Calculated properties

formula, space group, case, method, mean atomic volume [Å^3/atom], experiment
RbB2F7, C2, -, DFT-r2SCAN, 14.4, -
rubidium silver nickel fluoride (RbAgNiF6), F-43m, -, r2SCAN+U, 14.9, -
lithium indium selenide (LiInSe2), Pmc21, no spin, DFT-r2SCAN, 26.3, -
barium gold tin sulfide (BaAu2SnS4), C2221, -, DFT-PBE, 26.8, -
rubidium thulium sulfide (RbTmS2), R-3m, -, r2SCAN+rVV10, 26.1, "volume 26.64 Å³/atom (293 K, diffraction)"
barium uranium oxide (BaU2O7), I41/amd, -, r2SCAN+U, 15.4, -
nickel oxide (Ni6O7), C2/m, -, r2SCAN+U, 9.6, -
barium strontium beryllium arsenide (BaSrBe4As4), Cmmm, -, DFT-r2SCAN, 19.2, -
KAu3S2, R-3m, -, r2SCAN+rVV10, 29.5, -
tungsten molybdenum chloride (W3Mo2Cl15), C2/m, -, r2SCAN+U+rVV10, 24.1, -
MgCO3, R32, -, DFT-HSE06, 9.7, MgCO3 (R-3c): volume 9.29 Å³/atom (diffraction)
B8 MgTe, -, -, DFT-HSE06, 26.1, MgTe (P63mc): volume 33.00 Å³/atom (diffraction)
AgPO3, I-4m2, -, DFT-PBE, 28.7, "AgPO3 (P21/c): volume 13.24 Å³/atom (293 K, diffraction)"
cesium lithium cadmium sulfide (CsLiCdS2), I-4m2, -, DFT-r2SCAN, 25.9, -
lithium lanthanum silver phosphide (LiLaAg2P2), P-3m1, -, DFT-HSE06, 18.8, -
Mg2Mn2P2O, I4/mmm, -, r2SCAN+rVV10, 15.3, -